Simulation summary

We ran DFT (PBE) on BaSrTi2O6 [Fm-3m] and found that its formation energy from the elements is -3.11 eV per atom.
When SnPtS4 [#10] is calculated with PBE+D3(BJ), the formation energy from the elements is -0.51 eV per atom.
We ran WC on MgZn3O4 [Pm] and found that its formation energy from the elements is -1.82 eV per atom.
When Y3Ag3Pb2Si [#189] is calculated with PET-MAD-S 1.6 (machine-learned potential), the formation energy from the elements is -0.53 eV per atom.
We ran DFT (PBE) on a 2D form of TiSn2S3Se3 and found that its formation energy from the elements is -0.59 eV per atom.
When InSe [R3m] is calculated with r2SCAN+rVV10 (remark: doubtful: it includes the strain energy of another functional's geometry), the formation energy from the elements is -0.65 eV per atom. As measured, it has a formation enthalpy of -118 kJ/mol (powder, 298 K, standard enthalpy from Barin's thermochemical tables).
We ran DFT (PBEsol) on layered hexagonal aluminum nitride [#194] and found that its formation energy from the elements is -1.42 eV per atom. Experimentally, AlN (P63mc) has a formation enthalpy of -76.5 kcal/mol (298 K).
We ran LAK on In5P4As [#160] (remark: doubtful: it includes the strain energy of another functional's geometry) and found that its formation energy from the elements is -0.43 eV per atom.